Simulation summary

KBr in Pm-3m by rSCAN → volume per atom 31.0 A^3/atom; vs experiment: KBr (Fm-3m): volume = 35.94 Å³/atom (diffraction)
cubic ScGe2TaO6 in Fm-3m, at 3 gigapascals by PBE → computed direct band gap 1.656 eV
Si by PET-OMat-S (machine-learned potential) → B0 86 GPa; vs experiment: bulk modulus = 99 GPa (experimental reference value)
antifluorite Be2C, -0.75% [111] uniaxial strain by r2SCAN → effective mass of electrons 0.29 m_e
wurtzite GaAs by PBE → lowest zone-center optical phonon frequency (negative if imaginary) 55.73 cm^-1
orthorhombic Pb2BiNbO6 in Amm2, -2% (010) biaxial strain by PBE → computed bandgap energy 2.00 eV
TaPtSi in F-43m, at 16 GPa by PBE → a-axis length 5.862 Å, mass per unit volume 13.32 g/cm3, average distance from each atom to its closest neighbor 2.538 Å, avg. NN distance at the Ta site (4 neighbors) 2.538 Å
monoclinic BaBiO3 in C2/m, +4.5% shear, axes [010] and [001] by PBEsol (remark: doubtful) → average DOS within approximately ±0.2 eV of the Fermi level 0.040 states/eV per atom
trigonal As4NI in P3m1 by SevenNet-l3i5 (machine-learned potential) (remark: doubtful: it includes the strain energy of another functional's geometry) → formation enthalpy 0.45 eV atom⁻¹
monoclinic Mn2CoNi in P2/m by PBEsol → avg. NN distance at the Mn site (12 neighbors) 2.432 Å
rhombohedral Cd3Ga2O6 in R3m by MACE-MPA-0 (machine-learned potential) → elastic stiffness constant C44 17.91 GPa
TlBiSSe in P4/mmm by SevenNet-l3i5 (machine-learned potential) → lowest zone-center optical phonon frequency (negative if imaginary) -168.1 cm^-1